| Formula | Symmetry | Theory | Formation energy [eV/atom] | measured |
|---|---|---|---|---|
| GeS2 | No. 137 | r2SCAN+rVV10 | -0.37 | GeS2 (P21/c): formation enthalpy = -125 kJ/mol, or -0.431 eV per atom (at 298 K, by fluorine bomb calorimetry) |
| Ba4CuO4 | P4/nmm | r²SCAN | -2.31 | - |
| InNb3O6 | No. 123 | r²SCAN | -2.30 | - |
| LiO3 | No. 44 | r2SCAN+rVV10 | -0.71 | - |